Simulation summary

Compound, Symmetry, System, Method, Mean atomic volume [Å^3/atom], measured
NbRu3, I4/mmm, under uniaxial strain of -3.6% in the [001] direction, r²SCAN+rVV10, 14.4, -
In4AlPAs4, Cm, +2% biaxial strain in the (001) plane, r2SCAN, 27.2, -
Ni3Ti-type HfPd3, -, -, LDA, 15.1, volume 15.57 Å³/atom (diffraction)
InAl4As4Sb, I-4m2, -, MACE-MPA-0 (machine-learned potential), 25.7, -